Calculated properties

Formula; Symmetry; Case; Theory; Calculated direct band gap [eV]; measured
Mg2ScNbO6; R3, rhombohedral; -; DFT-r2SCAN; 4.37; -
NaLiMoO4; P4122; -; DFT-r2SCAN; 4.62; -
Na2ThP2; R-3m, rhombohedral; -; DFT-r2SCAN; 1.87; -
BiCu3S3; P212121; -; DFT-HSE06; 1.84; BiCu3S3 (P212121): smallest direct gap = 1.18 eV (film, 80 K, optical absorption onset)
SrCuPS4; Cc, monoclinic; -; DFT-r2SCAN; 1.64; -
zinc-blende ZnS; F-43m, cubic; -; DFT-HSE06; 3.43; band gap = 3.54 eV (sphalerite, 298 K)
AsTe3; P2/m, monoclinic; spin-unpolarized; r2SCAN+rVV10; 0.37; -
PbHfF8; Cmmm, orthorhombic; -; DFT-HSE06; 4.39; -
Pb2SiO5; C2/c, monoclinic; -; DFT-HSE06; 2.96; -
Sr3Ca3(BO3)4; R32, rhombohedral; -; DFT-r2SCAN; 5.11; -
aluminum tantalate (AlTaO4); I41md, tetragonal; -; DFT-HSE06; 4.31; -
Sc2CCl2; R3m, rhombohedral; -; DFT-HSE06; 1.85; -